Simulation summary

We ran DFT-r2SCAN on Ti7Rh (Immm) and found that its largest atomic moment is 0.29 μB, its magnetisation is 0.00 T, its size of the spin polarisation at Fermi level is 0.00 % and its lead of parallel spins over the best other order is -5 meV per magnetic atom.

When Mn3Fe2 (R-3m) is calculated with DFT-r2SCAN (remark: the magnetic order is undecided), the largest atomic moment is 3.60 μB, the magnetisation is 0.00 T, the size of the spin polarisation at Fermi level is 0.00 % and the lead of parallel spins over the best other order is -49 meV per magnetic atom.

When Na2Ni2C12O12·2H2O (P21/c) is calculated with DFT-r2SCAN (remark: the magnetic order is undecided), the largest atomic moment is 1.68 μB, the magnetisation is 0.13 T and the lead of parallel spins over the best other order is 0.0 meV per magnetic atom.

When Ba4Ru3O10 (Cmce) is calculated with DFT-r2SCAN, the largest atomic moment is 1.08 μB, the magnetisation is 0.00 T and the lead of parallel spins over the best other order is -25 meV per magnetic atom. In the lab, Ba4Ru3O10 (Cmce) shows an ordered moment of 1 μB (for Ru, neutron powder diffraction).

When Ga24WB7N32 (P1) is calculated with DFT-r2SCAN (remark: the magnetic order is undecided), the largest atomic moment is 0.46 μB, the magnetisation is 0.02 T and the lead of parallel spins over the best other order is 0.0 meV per magnetic atom.

When In17Mo3O36W (P1) is calculated with DFT-r2SCAN, the largest atomic moment is 0.47 μB, the magnetisation is 0.00 T and the lead of parallel spins over the best other order is -1 meV per magnetic atom.

When Mn2NaO4 (P-1) is calculated with r2SCAN+U, the largest atomic moment is 3.31 μB, the magnetisation is 0.00 T and the lead of parallel spins over the best other order is -23 meV per magnetic atom.

We ran r2SCAN+U on FeLuO4Zn (R3m) and found that its largest atomic moment is 3.86 μB, its magnetisation is 0.00 T and its lead of parallel spins over the best other order is -178 meV per magnetic atom.

We ran DFT-r2SCAN on Pd2RuTa (I4/mmm) and found that its largest atomic moment is 0.68 μB, its magnetisation is 0.16 T, its size of the spin polarisation at Fermi level is 20 % and its lead of parallel spins over the best other order is 19 meV per magnetic atom.

We ran DFT-r2SCAN on BaFeHo2S5 (I4/mcm) (remark: 4f moments left out; the magnetic order is undecided) and found that its largest atomic moment is 3.22 μB, its magnetisation is 0.24 T, its size of the spin polarisation at Fermi level is 100 % and its lead of parallel spins over the best other order is 1 meV per magnetic atom.

When La2MnSb4 (P-4m2) is calculated with DFT-r2SCAN, the largest atomic moment is 4.11 μB, the magnetisation is 0.26 T, the size of the spin polarisation at Fermi level is 37 % and the lead of parallel spins over the best other order is 5 meV per magnetic atom.

When Ni9O13Zn2 (C2/m) is calculated with DFT-r2SCAN (remark: the magnetic order is undecided), the largest atomic moment is 1.60 μB, the magnetisation is 0.00 T, the size of the spin polarisation at Fermi level is 0.00 % and the lead of parallel spins over the best other order is -56 meV per magnetic atom.

When Ga3RhU2 (P63/mmc) is calculated with DFT-r2SCAN, the largest atomic moment is 1.84 μB, the magnetisation is 0.00 T, the size of the spin polarisation at Fermi level is 0.00 % and the lead of parallel spins over the best other order is -15 meV per magnetic atom.

We ran r2SCAN+U+rVV10 on CrMn2O6Sb (P21/c) and found that its largest atomic moment is 4.20 μB, its magnetisation is 0.00 T and its lead of parallel spins over the best other order is -22 meV per magnetic atom. Experimentally, it has an ordered moment of 4.8 μB (for Mn, 2 K, neutron powder diffraction).

We ran DFT-r2SCAN on Fe3Ni4 (I4/mmm) and found that its largest atomic moment is 3.10 μB, its magnetisation is 1.69 T, its size of the spin polarisation at Fermi level is 62 % and its lead of parallel spins over the best other order is 8 meV per magnetic atom.

When CdCuF4 (I4/mcm) is calculated with r2SCAN+U, the largest atomic moment is 0.79 μB, the magnetisation is 0.00 T and the lead of parallel spins over the best other order is -1 meV per magnetic atom.

When Mg3O36PbV16 (I4) is calculated with r2SCAN+U, the largest atomic moment is 0.71 μB, the magnetisation is 0.00 T and the lead of parallel spins over the best other order is -4 meV per magnetic atom.

When CoO8V3 (Iba2) is calculated with r2SCAN+U (remark: the magnetic order is undecided), the largest atomic moment is 2.56 μB, the magnetisation is 0.00 T and the lead of parallel spins over the best other order is 0.0 meV per magnetic atom. In the lab, CoO8V3 (alpha, orthorhombic Ibam) shows an ordered moment of 3.53 μB (for Co, 5 K, single crystal neutron diffraction).

When CaFeLaO6Sn (Pc) is calculated with DFT-r2SCAN, the largest atomic moment is 3.92 μB, the magnetisation is 0.00 T and the lead of parallel spins over the best other order is -30 meV per magnetic atom.

We ran DFT-r2SCAN on Bi7Ga16MoS32 (I4) (remark: the magnetic order is undecided) and found that its largest atomic moment is 2.17 μB, its magnetisation is 0.03 T and its lead of parallel spins over the best other order is 0.0 meV per magnetic atom.

When Hf2Te2V (I4/mmm) is calculated with r2SCAN+rVV10, the largest atomic moment is 1.71 μB, the magnetisation is 0.00 T, the size of the spin polarisation at Fermi level is 0.00 % and the lead of parallel spins over the best other order is -9 meV per magnetic atom.

We ran DFT-r2SCAN on Co7Al3 (C2/m) and found that its largest atomic moment is 2.19 μB, its magnetisation is 1.08 T, its size of the spin polarisation at Fermi level is 36 % and its lead of parallel spins over the best other order is 45 meV per magnetic atom.

When Cd31O16ReTe16 (C2) is calculated with DFT-r2SCAN, the largest atomic moment is 0.82 μB, the magnetisation is 0.00 T, the size of the spin polarisation at Fermi level is 0.00 % and the lead of parallel spins over the best other order is -5 meV per magnetic atom.

When IrNi2 (Immm) is calculated with DFT-r2SCAN, the largest atomic moment is 0.86 μB, the magnetisation is 0.79 T, the size of the spin polarisation at Fermi level is 24 % and the lead of parallel spins over the best other order is 55 meV per magnetic atom.

When Cu24CrSn3W4S32 (I-42m) is calculated with DFT-r2SCAN (remark: the magnetic order is undecided), the largest atomic moment is 2.16 μB, the magnetisation is 0.00 T and the lead of parallel spins over the best other order is -1 meV per magnetic atom.

When GeMnO3 ilmenite is calculated with DFT-HSE06, the largest atomic moment is 4.16 μB, the magnetisation is 0.00 T and the lead of parallel spins over the best other order is -50 meV per magnetic atom. In the lab, it shows an ordered moment of 4.6 μB (for Mn, 4.2 K, time-of-flight neutron powder diffraction).

We ran DFT-r2SCAN on Ti11Co4Ga9 (Cmmm) (remark: the magnetic order is undecided) and found that its largest atomic moment is 0.88 μB, its magnetisation is 0.05 T, its size of the spin polarisation at Fermi level is 20 % and its lead of parallel spins over the best other order is -20 meV per magnetic atom.

When FeGe5Tc2 (P-4n2) is calculated with DFT-r2SCAN, the largest atomic moment is 1.48 μB and the magnetisation is 0.00 T.

We ran DFT-r2SCAN on Fe2Ni5Ga (Cmmm) and found that its largest atomic moment is 3.11 μB, its magnetisation is 1.21 T, its size of the spin polarisation at Fermi level is 52 % and its lead of parallel spins over the best other order is 46 meV per magnetic atom.

When AgSe4V2 (P3m1) is calculated with r2SCAN+rVV10, the largest atomic moment is 1.18 μB, the magnetisation is 0.00 T, the size of the spin polarisation at Fermi level is 0.00 % and the lead of parallel spins over the best other order is -80 meV per magnetic atom.

When PbBiNi2O6 (R3) is calculated with r2SCAN+U, the largest atomic moment is 1.68 μB, the magnetisation is 0.08 T, the size of the spin polarisation at Fermi level is 70 % and the lead of parallel spins over the best other order is -53 meV per magnetic atom.

We ran r2SCAN+rVV10 on Cl2GdH (P21/m) and found that its largest atomic moment is 6.82 μB, its magnetisation is 0.00 T and its lead of parallel spins over the best other order is -3 meV per magnetic atom.